Simulation summary

Q: What does Boltzmann equation in PET-MAD, on a structure that the potential relaxed and DFT didn't give for I1 Lu1 S1 [Pmmn] (temperature: 300)?
A: The wave-like tunneling fraction of κL at 300 K from the Boltzmann transport equation with a machine learning potential is 1.00 %, the Γ_4ph/Γ_total of heat-carrying modes (300 K, BTE, ML potential) is 20.0 %, the mean free path above which phonons carry half of the heat at 300 K (Boltzmann transport, machine-learned potential) is 18.1 nm, the phonon thermal conductivity along a at 300 K from the BTE with MLIP force constants is 4.90 W/mK, the MLIP-based phonon thermal conductivity in the b direction at 300 K from Boltzmann transport theory is 3.68 W/mK and the lattice contribution to the c-axis thermal conductivity at 300 K from Boltzmann transport theory with a machine learning potential (MLP) is 0.25 W/mK.

Q: What does Boltzmann equation in PET-MAD, on a structure that the potential relaxed and DFT didn't give for As4 Ga2 Ge1 Hg1 [I4̄2m] (temperature: 300, grain: 50)?
A: The wave-like tunneling fraction of κL at 300 K from the Boltzmann transport equation with a machine learning potential is 1.27 %, the Γ_4ph/Γ_total of heat-carrying modes (300 K, BTE, ML potential) is 14.0 %, the mean free path above which phonons carry half of the heat at 300 K (Boltzmann transport, machine-learned potential) is 77.8 nm, the phonon thermal conductivity along a at 300 K from the BTE with MLIP force constants is 7.42 W/mK, the MLIP-based phonon thermal conductivity in the b direction at 300 K from Boltzmann transport theory is 7.42 W/mK and the lattice contribution to the c-axis thermal conductivity at 300 K from Boltzmann transport theory with a machine learning potential (MLP) is 6.54 W/mK.

Task: estimate the Boltzmann equation in PET-MAD, on a structure that the potential relaxed and DFT didn't result for I3 Li6 P1 Te4 [R3] (temperature: 300).
Answer: wave-like tunneling fraction of κL at 300 K from the Boltzmann transport equation with a machine learning potential 8.16 %, Γ_4ph/Γ_total of heat-carrying modes (300 K, BTE, ML potential) 13.8 %, mean free path above which phonons carry half of the heat at 300 K (Boltzmann transport, machine-learned potential) 43.7 nm, phonon thermal conductivity along a at 300 K from the BTE with MLIP force constants 1.17 W/mK, MLIP-based phonon thermal conductivity in the b direction at 300 K from Boltzmann transport theory 1.17 W/mK and lattice contribution to the c-axis thermal conductivity at 300 K from Boltzmann transport theory with a machine learning potential (MLP) 1.32 W/mK

Task: estimate the Boltzmann equation in PET-MAD, on a structure that the potential relaxed and DFT didn't result for LiMgAlF6 [R3] (temperature: 300).
Answer: wave-like tunneling fraction of κL at 300 K from the Boltzmann transport equation with a machine learning potential 9.00 %, Γ_4ph/Γ_total of heat-carrying modes (300 K, BTE, ML potential) 6.0 %, mean free path above which phonons carry half of the heat at 300 K (Boltzmann transport, machine-learned potential) 20.2 nm, phonon thermal conductivity along a at 300 K from the BTE with MLIP force constants 6.02 W/mK, MLIP-based phonon thermal conductivity in the b direction at 300 K from Boltzmann transport theory 6.02 W/mK and lattice contribution to the c-axis thermal conductivity at 300 K from Boltzmann transport theory with a machine learning potential (MLP) 6.61 W/mK

Task: estimate the Boltzmann equation in PET-MAD, on a structure that the potential relaxed and DFT didn't result for Pb₂SnO₄ (lead-tin yellow type I) [Pbam] (temperature: 300).
Answer: wave-like tunneling fraction of κL at 300 K from the Boltzmann transport equation with a machine learning potential 10.58 %, Γ_4ph/Γ_total of heat-carrying modes (300 K, BTE, ML potential) 14.4 %, mean free path above which phonons carry half of the heat at 300 K (Boltzmann transport, machine-learned potential) 18.7 nm, phonon thermal conductivity along a at 300 K from the BTE with MLIP force constants 2.19 W/mK, MLIP-based phonon thermal conductivity in the b direction at 300 K from Boltzmann transport theory 2.07 W/mK and lattice contribution to the c-axis thermal conductivity at 300 K from Boltzmann transport theory with a machine learning potential (MLP) 2.80 W/mK

Q: What does Boltzmann equation in PET-MAD, on a structure that the potential relaxed and DFT didn't give for ordered In₀.₂₅Ga₀.₂₅Al₀.₅N [P4̄m2] (temperature: 300)?
A: The wave-like tunneling fraction of κL at 300 K from the Boltzmann transport equation with a machine learning potential is 0.00 %, the Γ_4ph/Γ_total of heat-carrying modes (300 K, BTE, ML potential) is 3.0 %, the mean free path above which phonons carry half of the heat at 300 K (Boltzmann transport, machine-learned potential) is 187.1 nm, the phonon thermal conductivity along a at 300 K from the BTE with MLIP force constants is 118.27 W/mK, the MLIP-based phonon thermal conductivity in the b direction at 300 K from Boltzmann transport theory is 118.27 W/mK and the lattice contribution to the c-axis thermal conductivity at 300 K from Boltzmann transport theory with a machine learning potential (MLP) is 52.36 W/mK.

Q: What does Boltzmann equation in PET-MAD, on a structure that the potential relaxed and DFT didn't give for chalcopyrite zinc germanium phosphide [I4̄2d] (temperature: 300)?
A: The wave-like tunneling fraction of κL at 300 K from the Boltzmann transport equation with a machine learning potential is 0.67 %, the Γ_4ph/Γ_total of heat-carrying modes (300 K, BTE, ML potential) is 9.7 %, the mean free path above which phonons carry half of the heat at 300 K (Boltzmann transport, machine-learned potential) is 419.7 nm, the phonon thermal conductivity along a at 300 K from the BTE with MLIP force constants is 40.01 W/mK, the MLIP-based phonon thermal conductivity in the b direction at 300 K from Boltzmann transport theory is 40.01 W/mK and the lattice contribution to the c-axis thermal conductivity at 300 K from Boltzmann transport theory with a machine learning potential (MLP) is 39.06 W/mK.
When ZnGeP2 (I-42d) is measured, the thermal conductivity is 35 W/(m K) (in the basal plane, 300 K) and the thermal conductivity is 36 W/(m K) (chalcopyrite, single crystal, along c).

Q: What does Boltzmann equation in PET-MAD, on a structure that the potential relaxed and DFT didn't give for Ag2CdGeSe4 [I-4] (temperature: 300)?
A: The wave-like tunneling fraction of κL at 300 K from the Boltzmann transport equation with a machine learning potential is 26.10 %, the Γ_4ph/Γ_total of heat-carrying modes (300 K, BTE, ML potential) is 27.7 %, the mean free path above which phonons carry half of the heat at 300 K (Boltzmann transport, machine-learned potential) is 11.2 nm, the phonon thermal conductivity along a at 300 K from the BTE with MLIP force constants is 0.51 W/mK, the MLIP-based phonon thermal conductivity in the b direction at 300 K from Boltzmann transport theory is 0.51 W/mK and the lattice contribution to the c-axis thermal conductivity at 300 K from Boltzmann transport theory with a machine learning potential (MLP) is 0.46 W/mK.

Task: estimate the Boltzmann equation in PET-MAD, on a structure that the potential relaxed and DFT didn't result for Cu1 O2 Pd1 [Pmmm] (temperature: 300).
Answer: wave-like tunneling fraction of κL at 300 K from the Boltzmann transport equation with a machine learning potential 0.30 %, Γ_4ph/Γ_total of heat-carrying modes (300 K, BTE, ML potential) 8.0 %, mean free path above which phonons carry half of the heat at 300 K (Boltzmann transport, machine-learned potential) 73.1 nm, phonon thermal conductivity along a at 300 K from the BTE with MLIP force constants 31.79 W/mK, MLIP-based phonon thermal conductivity in the b direction at 300 K from Boltzmann transport theory 58.60 W/mK and lattice contribution to the c-axis thermal conductivity at 300 K from Boltzmann transport theory with a machine learning potential (MLP) 34.77 W/mK

Task: estimate the Boltzmann equation in PET-MAD, on a structure that the potential relaxed and DFT didn't result for Al1 B2 Lu1 O6 [R3̄] (temperature: 300).
Answer: wave-like tunneling fraction of κL at 300 K from the Boltzmann transport equation with a machine learning potential 3.67 %, Γ_4ph/Γ_total of heat-carrying modes (300 K, BTE, ML potential) 4.9 %, mean free path above which phonons carry half of the heat at 300 K (Boltzmann transport, machine-learned potential) 55.0 nm, phonon thermal conductivity along a at 300 K from the BTE with MLIP force constants 11.21 W/mK, MLIP-based phonon thermal conductivity in the b direction at 300 K from Boltzmann transport theory 11.21 W/mK and lattice contribution to the c-axis thermal conductivity at 300 K from Boltzmann transport theory with a machine learning potential (MLP) 11.60 W/mK

Task: estimate the Boltzmann equation in PET-MAD, on a structure that the potential relaxed and DFT didn't result for B1 Cu1 Pt2 S4 [P4₂/mcm] (temperature: 300).
Answer: wave-like tunneling fraction of κL at 300 K from the Boltzmann transport equation with a machine learning potential 1.33 %, Γ_4ph/Γ_total of heat-carrying modes (300 K, BTE, ML potential) 7.4 %, mean free path above which phonons carry half of the heat at 300 K (Boltzmann transport, machine-learned potential) 128.6 nm, phonon thermal conductivity along a at 300 K from the BTE with MLIP force constants 19.89 W/mK, MLIP-based phonon thermal conductivity in the b direction at 300 K from Boltzmann transport theory 19.89 W/mK and lattice contribution to the c-axis thermal conductivity at 300 K from Boltzmann transport theory with a machine learning potential (MLP) 12.41 W/mK

Q: What does Boltzmann equation in PET-OMat, on a structure that the potential relaxed and DFT didn't give for Fe4 O14 S1 Sr5 [P1] (temperature: 300)?
A: The wave-like tunneling fraction of κL at 300 K from the Boltzmann transport equation with a machine learning potential is 59.71 %, the Γ_4ph/Γ_total of heat-carrying modes (300 K, BTE, ML potential) is 19.8 %, the mean free path above which phonons carry half of the heat at 300 K (Boltzmann transport, machine-learned potential) is 1.8 nm, the phonon thermal conductivity along a at 300 K from the BTE with MLIP force constants is 0.97 W/mK, the MLIP-based phonon thermal conductivity in the b direction at 300 K from Boltzmann transport theory is 1.04 W/mK and the lattice contribution to the c-axis thermal conductivity at 300 K from Boltzmann transport theory with a machine learning potential (MLP) is 0.80 W/mK.

Q: What does Boltzmann equation in PET-MAD, on a structure that the potential relaxed and DFT didn't give for Cd2 Cu1 Ga1 Te4 [I4̄2m] (temperature: 300)?
A: The wave-like tunneling fraction of κL at 300 K from the Boltzmann transport equation with a machine learning potential is 1.85 %, the Γ_4ph/Γ_total of heat-carrying modes (300 K, BTE, ML potential) is 18.4 %, the mean free path above which phonons carry half of the heat at 300 K (Boltzmann transport, machine-learned potential) is 112.7 nm, the phonon thermal conductivity along a at 300 K from the BTE with MLIP force constants is 5.03 W/mK, the MLIP-based phonon thermal conductivity in the b direction at 300 K from Boltzmann transport theory is 5.03 W/mK and the lattice contribution to the c-axis thermal conductivity at 300 K from Boltzmann transport theory with a machine learning potential (MLP) is 4.55 W/mK.

Q: What does Boltzmann equation in PET-MAD, on a structure that the potential relaxed and DFT didn't give for Bi2 Ge2 Mg7 [P4̄m2] (temperature: 300)?
A: The wave-like tunneling fraction of κL at 300 K from the Boltzmann transport equation with a machine learning potential is 20.01 %, the Γ_4ph/Γ_total of heat-carrying modes (300 K, BTE, ML potential) is 5.0 %, the mean free path above which phonons carry half of the heat at 300 K (Boltzmann transport, machine-learned potential) is 60.1 nm, the phonon thermal conductivity along a at 300 K from the BTE with MLIP force constants is 1.60 W/mK, the MLIP-based phonon thermal conductivity in the b direction at 300 K from Boltzmann transport theory is 1.60 W/mK and the lattice contribution to the c-axis thermal conductivity at 300 K from Boltzmann transport theory with a machine learning potential (MLP) is 1.09 W/mK.

Task: estimate the Boltzmann equation in PET-MAD, on a structure that the potential relaxed and DFT didn't result for Bi1 Mg3 Sb5 [I2₁2₁2₁] (temperature: 300).
Answer: wave-like tunneling fraction of κL at 300 K from the Boltzmann transport equation with a machine learning potential 3.33 %, Γ_4ph/Γ_total of heat-carrying modes (300 K, BTE, ML potential) 9.8 %, mean free path above which phonons carry half of the heat at 300 K (Boltzmann transport, machine-learned potential) 62.4 nm, phonon thermal conductivity along a at 300 K from the BTE with MLIP force constants 2.07 W/mK, MLIP-based phonon thermal conductivity in the b direction at 300 K from Boltzmann transport theory 2.15 W/mK and lattice contribution to the c-axis thermal conductivity at 300 K from Boltzmann transport theory with a machine learning potential (MLP) 2.27 W/mK

Task: estimate the Boltzmann equation in PET-MAD, on a structure that the potential relaxed and DFT didn't result for ordered Sn₀.₂₅Ge₀.₂₅Si₀.₅ [P4̄m2] (temperature: 300).
Answer: wave-like tunneling fraction of κL at 300 K from the Boltzmann transport equation with a machine learning potential 0.06 %, Γ_4ph/Γ_total of heat-carrying modes (300 K, BTE, ML potential) 16.3 %, mean free path above which phonons carry half of the heat at 300 K (Boltzmann transport, machine-learned potential) 621.7 nm, phonon thermal conductivity along a at 300 K from the BTE with MLIP force constants 61.86 W/mK, MLIP-based phonon thermal conductivity in the b direction at 300 K from Boltzmann transport theory 61.86 W/mK and lattice contribution to the c-axis thermal conductivity at 300 K from Boltzmann transport theory with a machine learning potential (MLP) 53.16 W/mK

Q: What does Boltzmann equation in PET-MAD, on a structure that the potential relaxed and DFT didn't give for VOF₃ (vanadium oxytrifluoride) [Cc] (temperature: 300)?
A: The wave-like tunneling fraction of κL at 300 K from the Boltzmann transport equation with a machine learning potential is 15.00 %, the Γ_4ph/Γ_total of heat-carrying modes (300 K, BTE, ML potential) is 14.0 %, the mean free path above which phonons carry half of the heat at 300 K (Boltzmann transport, machine-learned potential) is 7.1 nm, the phonon thermal conductivity along a at 300 K from the BTE with MLIP force constants is 1.26 W/mK, the MLIP-based phonon thermal conductivity in the b direction at 300 K from Boltzmann transport theory is 1.33 W/mK and the lattice contribution to the c-axis thermal conductivity at 300 K from Boltzmann transport theory with a machine learning potential (MLP) is 1.73 W/mK.

Task: estimate the Boltzmann equation in PET-MAD, on a structure that the potential relaxed and DFT didn't result for CdSnAs₂ (cadmium tin arsenide) [I4̄2d] (temperature: 300, grain: 50).
Answer: wave-like tunneling fraction of κL at 300 K from the Boltzmann transport equation with a machine learning potential 1.29 %, Γ_4ph/Γ_total of heat-carrying modes (300 K, BTE, ML potential) 16.2 %, mean free path above which phonons carry half of the heat at 300 K (Boltzmann transport, machine-learned potential) 278.3 nm, phonon thermal conductivity along a at 300 K from the BTE with MLIP force constants 10.10 W/mK, MLIP-based phonon thermal conductivity in the b direction at 300 K from Boltzmann transport theory 10.10 W/mK and lattice contribution to the c-axis thermal conductivity at 300 K from Boltzmann transport theory with a machine learning potential (MLP) 10.29 W/mK
In the lab, CdSnAs2 (I-42d) shows a thermal conductivity of 4 W/(m K) (298 K).

Task: estimate the Boltzmann equation in PET-MAD, on a structure that the potential relaxed and DFT didn't result for As2 Sr2 Zn1 [Pnma] (temperature: 300).
Answer: wave-like tunneling fraction of κL at 300 K from the Boltzmann transport equation with a machine learning potential 11.01 %, Γ_4ph/Γ_total of heat-carrying modes (300 K, BTE, ML potential) 9.4 %, mean free path above which phonons carry half of the heat at 300 K (Boltzmann transport, machine-learned potential) 15.9 nm, phonon thermal conductivity along a at 300 K from the BTE with MLIP force constants 1.70 W/mK, MLIP-based phonon thermal conductivity in the b direction at 300 K from Boltzmann transport theory 1.53 W/mK and lattice contribution to the c-axis thermal conductivity at 300 K from Boltzmann transport theory with a machine learning potential (MLP) 1.49 W/mK

Q: What does Boltzmann equation in PET-MAD, on a structure that the potential relaxed and DFT didn't give for AgVTeO6 [Pna21] (temperature: 300)?
A: The wave-like tunneling fraction of κL at 300 K from the Boltzmann transport equation with a machine learning potential is 31.67 %, the Γ_4ph/Γ_total of heat-carrying modes (300 K, BTE, ML potential) is 10.0 %, the mean free path above which phonons carry half of the heat at 300 K (Boltzmann transport, machine-learned potential) is 4.1 nm, the phonon thermal conductivity along a at 300 K from the BTE with MLIP force constants is 2.04 W/mK, the MLIP-based phonon thermal conductivity in the b direction at 300 K from Boltzmann transport theory is 1.92 W/mK and the lattice contribution to the c-axis thermal conductivity at 300 K from Boltzmann transport theory with a machine learning potential (MLP) is 3.23 W/mK.

Task: estimate the Boltzmann equation in PET-MAD, on a structure that the potential relaxed and DFT didn't result for GaO (gallium monoxide) [Cmc2₁] (temperature: 300).
Answer: wave-like tunneling fraction of κL at 300 K from the Boltzmann transport equation with a machine learning potential 1.03 %, Γ_4ph/Γ_total of heat-carrying modes (300 K, BTE, ML potential) 12.3 %, mean free path above which phonons carry half of the heat at 300 K (Boltzmann transport, machine-learned potential) 69.1 nm, phonon thermal conductivity along a at 300 K from the BTE with MLIP force constants 12.41 W/mK, MLIP-based phonon thermal conductivity in the b direction at 300 K from Boltzmann transport theory 18.95 W/mK and lattice contribution to the c-axis thermal conductivity at 300 K from Boltzmann transport theory with a machine learning potential (MLP) 19.38 W/mK

Q: What does Boltzmann equation in PET-MAD, on a structure that the potential relaxed and DFT didn't give for Ba1 K1 Sb1 [P6₃/mmc] (temperature: 300)?
A: The wave-like tunneling fraction of κL at 300 K from the Boltzmann transport equation with a machine learning potential is 11.11 %, the Γ_4ph/Γ_total of heat-carrying modes (300 K, BTE, ML potential) is 14.4 %, the mean free path above which phonons carry half of the heat at 300 K (Boltzmann transport, machine-learned potential) is 8.3 nm, the phonon thermal conductivity along a at 300 K from the BTE with MLIP force constants is 0.92 W/mK, the MLIP-based phonon thermal conductivity in the b direction at 300 K from Boltzmann transport theory is 0.92 W/mK and the lattice contribution to the c-axis thermal conductivity at 300 K from Boltzmann transport theory with a machine learning potential (MLP) is 1.14 W/mK.

Q: What does Boltzmann equation in PET-OMat, on a structure that the potential relaxed and DFT didn't give for CuTa2O6 [P21/c] (temperature: 300)?
A: The wave-like tunneling fraction of κL at 300 K from the Boltzmann transport equation with a machine learning potential is 15.81 %, the Γ_4ph/Γ_total of heat-carrying modes (300 K, BTE, ML potential) is 9.4 %, the mean free path above which phonons carry half of the heat at 300 K (Boltzmann transport, machine-learned potential) is 13.1 nm, the phonon thermal conductivity along a at 300 K from the BTE with MLIP force constants is 3.51 W/mK, the MLIP-based phonon thermal conductivity in the b direction at 300 K from Boltzmann transport theory is 3.75 W/mK and the lattice contribution to the c-axis thermal conductivity at 300 K from Boltzmann transport theory with a machine learning potential (MLP) is 3.17 W/mK.

Q: What does Boltzmann equation in PET-MAD, on a structure that the potential relaxed and DFT didn't give for Cs2 Te4 Zn3 [Ibam] (temperature: 300)?
A: The wave-like tunneling fraction of κL at 300 K from the Boltzmann transport equation with a machine learning potential is 19.00 %, the Γ_4ph/Γ_total of heat-carrying modes (300 K, BTE, ML potential) is 15.0 %, the mean free path above which phonons carry half of the heat at 300 K (Boltzmann transport, machine-learned potential) is 9.8 nm, the phonon thermal conductivity along a at 300 K from the BTE with MLIP force constants is 0.79 W/mK, the MLIP-based phonon thermal conductivity in the b direction at 300 K from Boltzmann transport theory is 0.76 W/mK and the lattice contribution to the c-axis thermal conductivity at 300 K from Boltzmann transport theory with a machine learning potential (MLP) is 0.50 W/mK.

Q: What does Boltzmann equation in PET-MAD, on a structure that the potential relaxed and DFT didn't give for Bi2 Hg2 Sr1 [I4₁/amd] (temperature: 300)?
A: The wave-like tunneling fraction of κL at 300 K from the Boltzmann transport equation with a machine learning potential is 14.88 %, the Γ_4ph/Γ_total of heat-carrying modes (300 K, BTE, ML potential) is 21.1 %, the mean free path above which phonons carry half of the heat at 300 K (Boltzmann transport, machine-learned potential) is 5.2 nm, the phonon thermal conductivity along a at 300 K from the BTE with MLIP force constants is 0.83 W/mK, the MLIP-based phonon thermal conductivity in the b direction at 300 K from Boltzmann transport theory is 0.83 W/mK and the lattice contribution to the c-axis thermal conductivity at 300 K from Boltzmann transport theory with a machine learning potential (MLP) is 0.29 W/mK.

Q: What does Boltzmann equation in PET-MAD, on a structure that the potential relaxed and DFT didn't give for Ca1 O6 Si1 Te1 [P312] (temperature: 300)?
A: The wave-like tunneling fraction of κL at 300 K from the Boltzmann transport equation with a machine learning potential is 1.18 %, the Γ_4ph/Γ_total of heat-carrying modes (300 K, BTE, ML potential) is 2.9 %, the mean free path above which phonons carry half of the heat at 300 K (Boltzmann transport, machine-learned potential) is 47.5 nm, the phonon thermal conductivity along a at 300 K from the BTE with MLIP force constants is 17.65 W/mK, the MLIP-based phonon thermal conductivity in the b direction at 300 K from Boltzmann transport theory is 17.65 W/mK and the lattice contribution to the c-axis thermal conductivity at 300 K from Boltzmann transport theory with a machine learning potential (MLP) is 6.78 W/mK.

Task: estimate the Boltzmann equation in PET-MAD, on a structure that the potential relaxed and DFT didn't result for Al6 Fe8 Os1 Si9 [P1̄] (temperature: 300).
Answer: wave-like tunneling fraction of κL at 300 K from the Boltzmann transport equation with a machine learning potential 11.00 %, Γ_4ph/Γ_total of heat-carrying modes (300 K, BTE, ML potential) 4.0 %, mean free path above which phonons carry half of the heat at 300 K (Boltzmann transport, machine-learned potential) 38.3 nm, phonon thermal conductivity along a at 300 K from the BTE with MLIP force constants 6.09 W/mK, MLIP-based phonon thermal conductivity in the b direction at 300 K from Boltzmann transport theory 4.96 W/mK and lattice contribution to the c-axis thermal conductivity at 300 K from Boltzmann transport theory with a machine learning potential (MLP) 5.33 W/mK

Q: What does Boltzmann equation in PET-MAD, on a structure that the potential relaxed and DFT didn't give for O5 Ti1 W1 [C2/m] (temperature: 300)?
A: The wave-like tunneling fraction of κL at 300 K from the Boltzmann transport equation with a machine learning potential is 8.41 %, the Γ_4ph/Γ_total of heat-carrying modes (300 K, BTE, ML potential) is 8.1 %, the mean free path above which phonons carry half of the heat at 300 K (Boltzmann transport, machine-learned potential) is 18.3 nm, the phonon thermal conductivity along a at 300 K from the BTE with MLIP force constants is 4.07 W/mK, the MLIP-based phonon thermal conductivity in the b direction at 300 K from Boltzmann transport theory is 9.04 W/mK and the lattice contribution to the c-axis thermal conductivity at 300 K from Boltzmann transport theory with a machine learning potential (MLP) is 5.82 W/mK.

Task: estimate the Boltzmann equation in PET-MAD, on a structure that the potential relaxed and DFT didn't result for Y4Bi3O6F9 [Pc] (temperature: 300).
Answer: wave-like tunneling fraction of κL at 300 K from the Boltzmann transport equation with a machine learning potential 49.90 %, Γ_4ph/Γ_total of heat-carrying modes (300 K, BTE, ML potential) 8.8 %, mean free path above which phonons carry half of the heat at 300 K (Boltzmann transport, machine-learned potential) 7.3 nm, phonon thermal conductivity along a at 300 K from the BTE with MLIP force constants 1.05 W/mK, MLIP-based phonon thermal conductivity in the b direction at 300 K from Boltzmann transport theory 1.13 W/mK and lattice contribution to the c-axis thermal conductivity at 300 K from Boltzmann transport theory with a machine learning potential (MLP) 1.82 W/mK

Q: What does Boltzmann equation in PET-MAD, on a structure that the potential relaxed and DFT didn't give for Ca1 O2 Pt1 [C2/m] (temperature: 300)?
A: The wave-like tunneling fraction of κL at 300 K from the Boltzmann transport equation with a machine learning potential is 0.63 %, the Γ_4ph/Γ_total of heat-carrying modes (300 K, BTE, ML potential) is 6.7 %, the mean free path above which phonons carry half of the heat at 300 K (Boltzmann transport, machine-learned potential) is 46.7 nm, the phonon thermal conductivity along a at 300 K from the BTE with MLIP force constants is 8.72 W/mK, the MLIP-based phonon thermal conductivity in the b direction at 300 K from Boltzmann transport theory is 40.43 W/mK and the lattice contribution to the c-axis thermal conductivity at 300 K from Boltzmann transport theory with a machine learning potential (MLP) is 10.31 W/mK.

Task: estimate the Boltzmann equation in PET-MAD, on a structure that the potential relaxed and DFT didn't result for As1 Cd1 Cs1 Te3 [Pmn2₁] (temperature: 300).
Answer: wave-like tunneling fraction of κL at 300 K from the Boltzmann transport equation with a machine learning potential 25.59 %, Γ_4ph/Γ_total of heat-carrying modes (300 K, BTE, ML potential) 11.8 %, mean free path above which phonons carry half of the heat at 300 K (Boltzmann transport, machine-learned potential) 23.2 nm, phonon thermal conductivity along a at 300 K from the BTE with MLIP force constants 0.37 W/mK, MLIP-based phonon thermal conductivity in the b direction at 300 K from Boltzmann transport theory 0.35 W/mK and lattice contribution to the c-axis thermal conductivity at 300 K from Boltzmann transport theory with a machine learning potential (MLP) 0.39 W/mK

Task: estimate the Boltzmann equation in PET-MAD, on a structure that the potential relaxed and DFT didn't result for Ca1 Ge1 K5 O8 P1 [P2₁] (temperature: 300).
Answer: wave-like tunneling fraction of κL at 300 K from the Boltzmann transport equation with a machine learning potential 57.67 %, Γ_4ph/Γ_total of heat-carrying modes (300 K, BTE, ML potential) 16.7 %, mean free path above which phonons carry half of the heat at 300 K (Boltzmann transport, machine-learned potential) 3.3 nm, phonon thermal conductivity along a at 300 K from the BTE with MLIP force constants 0.66 W/mK, MLIP-based phonon thermal conductivity in the b direction at 300 K from Boltzmann transport theory 0.93 W/mK and lattice contribution to the c-axis thermal conductivity at 300 K from Boltzmann transport theory with a machine learning potential (MLP) 0.71 W/mK